Simulation summary

Mg2SiSn in I4/mmm was studied in HISS+SOC, where its computed bandgap energy equals 0.0 eV.
Within DSH, CaIn2O4 in Cmcm is found to have a computed bandgap energy of 4.2 eV. As measured, CaIn2O4 (orthorhombic, Pnma) has a band gap of 3.88 eV (powder, diffuse reflectance).
Within HSE06+D3(BJ), ordered Al0.25Ga0.75SeF in P3m1 (using the AlGa3S4F4 cell parameters) is found to have a computed bandgap energy of 4.1 eV.
Within DD-r2SCANH, LaNbO4 in P2/c is found to have a computed bandgap energy of 5.6 eV. Experiment gives LaNbO4 (monoclinic fergusonite, C2/c) a band gap of 4.35 eV (powder, UV-vis diffuse reflectance).